crystal & symmetry & system & theory & remark & result & experimental value \\
\hline
monoclinic Au4Cu2Zn3 & C2/m & (010) slab, t_film = 7.6 Å & r2SCAN+SOC & - & work function Φ 4.61 eV & - \\
trigonal Fe5Ge & P-3m1 & neutral missing iron atom (next to 11 Fe and 3 Ge), 36-atom host supercell & SOGGA & - & density of states within about 0.4 eV of the Fermi energy 0.836 states/eV per atom; near-EF spin polarization -22.09 %; net spin magnetic moment per cell 65.58 Bohr magnetons; largest single-site spin moment (m_max) 2.549 Bohr magnetons & - \\
Mg2TaN3 & - & (100)-oriented film, ~10 Å slab cut parallel to the {11-20} planes of the hexagonal parent structure & PBEsol & - & theoretical direct gap Eg,dir 2.935 eV & - \\
orthorhombic CoCuIn & Cmcm & iron on the cobalt site, 1-in-8 replacement & HSE06 & - & density of states within about 0.4 eV of the Fermi energy 0.266 states/eV per atom; near-EF spin polarization -0.27 %; net spin magnetic moment per cell 1.415 Bohr magnetons; largest single-site spin moment (m_max) 3.298 Bohr magnetons & - \\
YCuSnS3 & Ama2 & Ag substituting for Cu, 1 in 6 & r2SCAN & - & theoretical maximum gap around the Fermi energy 1.589 eV; theoretical highest occupied to lowest unoccupied eigenvalue gap 1.589 eV & - \\
monoclinic Ti5TaN6 & C2/m & (010) slab, t_film = 13.5 Å & PBEsol & - & work function Φ 3.28 eV & - \\
triclinic ordered GaP0.5As0.5 & P1 & germanium on the gallium site (site 3 of 4), biaxially strained by +2% in the (010) plane ({110} in cubic notation), substituted fraction 1/16 & HSE06 & - & theoretical maximum gap around the Fermi energy 1.273 eV; theoretical highest occupied to lowest unoccupied eigenvalue gap 0.000 eV & undoped GaP0.5As0.5 (alloy, F-43m): band gap 2.0 eV (300 K) \\
La3Ag3Zn8 & C2/m & - & r2SCAN & - & lattice parameter along the a axis 14.40 angstrom; unit-cell edge length b 8.970 angstrom; cell parameter along the c axis 4.544 angstrom & - \\
monoclinic Li2NbO3 & C2/m & - & SevenNet-0 (machine-learned potential) & - & formation enthalpy -2.31 eV per atom & - \\
Ba5Mg & C2/m & - & PBEsol & - & lattice parameter along the a axis 14.72 angstrom; unit-cell edge length b 4.351 angstrom; cell parameter along the c axis 10.40 angstrom; density 3.825 g/cm^3; average distance from each atom to its closest neighbor 3.756 angstrom; lattice angle β of the conventional cell 112.1 degrees & - \\
tetragonal Y2IrPd3Ga4 & P-4m2 & neutral missing palladium atom (4-fold site), vs. pure elements, 30 atoms/cell & r2SCAN+SOC & doubtful: it includes the strain energy of another functional's geometry & formation energy 1.51 eV & - \\
Zr3Ge2SiN8 & Imm2 & Bi substituting for Zr (6-fold site), 1 in 6 & PBEsol & - & theoretical maximum gap around the Fermi energy 0.625 eV; theoretical highest occupied to lowest unoccupied eigenvalue gap 0.000 eV & - \\
orthorhombic LaMnO3 & Pnma & neutral missing lanthanum atom, vs. pure elements, 40 atoms/cell & r2SCAN & doubtful & formation energy 7.51 eV & - \\
Nb3Br8 & - & neutral missing bromine atom (site 3 of 4) in a sheet, in the bromine-rich limit, using a cell of 33 atoms & PBEsol & - & formation energy 3.05 eV & - \\
tetragonal ordered Mg0.2Cd0.8S & I-4m2 & neutral cadmium self-interstitial, 30-atom host supercell & PBEsol & - & theoretical maximum gap around the Fermi energy 0.603 eV; theoretical highest occupied to lowest unoccupied eigenvalue gap 0.000 eV & - \\
orthorhombic K2CdO2 & Pbcn & cesium on the potassium site, 1-in-16 replacement & PET-MAD-S 1.6 (machine-learned potential) & - & substitutional energy 0.36 eV & - \\